First-principles data

Formula	Symmetry	Functional	Remark	Formation energy [eV/atom]	experiment
CrFe2Ta4V	P4/mmm	PET-OMat-S (machine-learned potential)	-	-0.1	-
HgMgSe2	Cm	HSE	-	-0.9	-
As4Rh4SeTe3	R3	r²SCAN	-	-0.6	-
BaO6ReSr2	I4/m	MACE-MPA-0 (machine-learned potential)	-	-2.5	-
P4Ti	C2/c	AM05	doubtful: it includes the strain energy of another functional's geometry	-0.5	-
PSe3Sr	P21/c	HSE	doubtful: it includes the strain energy of another functional's geometry	-1.1	-
InSTi2	R-3m	r²SCAN	-	-0.9	-
CaLa2N4Th	I4/mmm	HSE	-	-1.4	-
Ag2In2Sn	P4/mbm	PBEsol+D3(BJ)	doubtful: it includes the strain energy of another functional's geometry	0.0	-
C2Fe4GeSc2Si	Amm2	SevenNet-l3i5 (machine-learned potential)	-	-0.5	-
Br4Cl2Rb3Tl3	Cm	HSE	-	-1.5	-
Cl3KMn	P4/mbm	HSE	not the ground state	-1.8	Cl3KMn (phase not stated): formation enthalpy = -223.4 kcal/mol (298 K, solution calorimetry)
SeTa3Te5	Cm	rVV10	-	-0.4	-
Ag3Pd3Pt2	Amm2	HSE	doubtful: it includes the strain energy of another functional's geometry	-0.1	-
Bi2O2Se	C2/c	r²SCAN	-	-0.9	Bi2O2Se (I4/mmm): formation enthalpy = -438 kJ/mol (give or take 0.035, at 298 K, from decomposition pressures)
Ca3GeIn3Pd2	P-62m	vdW-DF-cx	doubtful: it includes the strain energy of another functional's geometry	-0.6	-